HfCuNaSe3 (Pnma, no. 62); HSE; calculated least direct gap: 1.13 eV; vs observed: HfCuNaSe3 (P21/m): band gap 1.3 eV (powder, diffuse reflectance)
pyrochlore Sn2Pr2O7, ion: Cu, by: interstitial, directions: 1; r2SCAN (on a learned potential's structures, which DFT didn't relax again where its forces were small, with any size correction from that potential's own relaxations); migration barrier for interstitial Cu along the easiest path: 1.671 eV